Computed values

PBEsol run on Sn2Ge2P2IBr, freestanding sheet finished: calculated smallest direct gap = 1.023 eV
PW91 run on Ag4CuNiSb2 (Pmm2) finished: calculated band gap = 0.0 eV
LDA run on CsCl-type CsI (Pm-3m) finished: volume = 43 Å³/atom [observed: volume 47.62 Å³/atom (diffraction)]
PBE run on SiSe2 (I-42d) finished: calculated smallest direct gap = 2.217 eV